DFT results

Compound & Space group & System & experimental value & Method & Result \\
\hline
Be$_2$CaN$_2$ & I4/mcm & - & - & DFT-r2SCAN & incompressibility 120 GPa \\
Hf$_2$Sc$_2$Bi$_2$N$_3$ & P$\bar{3}$m1 & - & - & DFT-r2SCAN & theoretical density 9.79 g/cm^3; formation energy ΔE$_{cp}$ relative to the most competing phases 134 meV atom⁻¹; atomisation energy per atom 5.83 eV atom⁻¹; density of states at the Fermi level 0.35 per eV per atom \\
TiHf$_4$Po$_2$ (001) surface & I4/mmm & - & - & r²SCAN+D4 & surface energy σ 0.16 J m-2 \\
Mn2ScSbO6 & P1 & - & - & r²SCAN+U & magnetization M 0.00 μB/atom \\
V$_3$Sr$_3$Ba$_2$O$_{13}$ & P$\bar{1}$ & - & - & r²SCAN+U & theoretical density 4.44 g/cm^3; formation energy ΔE$_{cp}$ relative to the most competing phases 4 meV atom⁻¹ \\
Al$_2$MgSb$_4$I$_8$ (0001) surface & P$\bar{3}$m1 & - & - & r²SCAN+rVV10 & ionization energy 4.99 eV \\
C$_3$H$_3$N$_3$S$_3$ & P$\bar{1}$ & - & - & r²SCAN+rVV10 & magnetization M 0.00 μB/atom \\
TaRuO$_4$ (112) surface & I4$_1$md & - & - & DFT-r2SCAN & surface energy σ 1.60 J m-2 \\
Au$_2$CuTi$_3$ & P2$_1$/m & - & - & DFT-r2SCAN & theoretical density 10.41 g/cm^3; formation energy ΔE$_{cp}$ relative to the most competing phases 19 meV atom⁻¹; atomisation energy per atom 4.49 eV atom⁻¹; density of states at the Fermi level 0.68 per eV per atom \\
AlLiSiO$_4$ (010) surface & Pnma & - & - & DFT-r2SCAN & surface energy σ 0.98 J m-2 \\
Bi4O7 & Cmcm & - & Bi4O7 (P-1): volume = 15.47 Å³/atom (diffraction) & r²SCANh & cell volume per atom 14.8 Å³ per atom \\
Th$_3$Sr$_2$Si$_3$C & P6$_3$/mcm & - & - & DFT-r2SCAN & calculated E$_g$ 0.00 eV \\
GdCsO$_2$ & P6$_3$/mmc & - & - & DFT-r2SCAN & incompressibility 82 GPa \\
AlCuRu$_8$ & P2/m & - & - & DFT-r2SCAN & heat of formation -0.05 eV atom⁻¹ \\
HgCuLiSiS$_4$ & I$\bar{4}$ & substitutional Ni on the Cu site & - & the study of a defect (r²SCAN, against HSE06's band edges) & defect formation enthalpy at mid-gap E$_F$ under the growth conditions most favourable to the defect 0.58 eV \\
W$_3$TeS$_5$ & C2/m & pair: S Te & - & a learned potential & minimum ΔE$_{swap}$ for one atom pair (MLIP energies and geometries, no DFT relaxation) 0.03 eV; MLIP energy of the most stable alternative ordering relative to the crystal (smallest cells, or any cell if clearly below the crystal, relaxed with the MLIP but not DFT) 0.0 meV atom⁻¹ \\
Hf3GeO8 & I-42m & - & - & DFT-r2SCAN & theoretical density 9.43 g/cm^3; formation energy ΔE$_{cp}$ relative to the most competing phases 12 meV atom⁻¹; atomisation energy per atom 7.11 eV atom⁻¹ \\
NbHf$_2$AcN$_4$ & R$\bar{3}$m & - & - & DFT-r2SCAN & shear modulus μ 143 GPa; tensile modulus 352 GPa \\
InCsSb & C2/m & - & - & r²SCAN+rVV10 & cell volume per atom 40.8 Å³ per atom \\
MnVZr$_2$Ge$_2$ & P$\bar{4}$m2 & - & - & DFT-r2SCAN & site magnetic moment (max.) 3.33 μB; magnetization 0.00 T; Fermi-level spin polarization magnitude 0.00 % \\
Ru$_4$Ti$_5$ & P$\bar{3}$m1 & - & - & DFT-r2SCAN & cell volume per atom 14.7 Å³ per atom \\
CuP15 & P-1 & - & - & DFT-r2SCAN & heat of formation -0.03 eV atom⁻¹ \\
ilmenite silver metaantimonate & - & - & AgSbO3 (Fd-3m): band gap = 2.3 eV (powder, spectroscopic ellipsometry) & DFT-HSE06 & calculated minimum direct energy gap 1.83 eV \\
Ni$_2$Zr$_7$As$_8$ (10$\bar{1}$) surface & Pm & ISPIN = 1 & - & DFT-r2SCAN & surface energy σ 1.03 J m-2 \\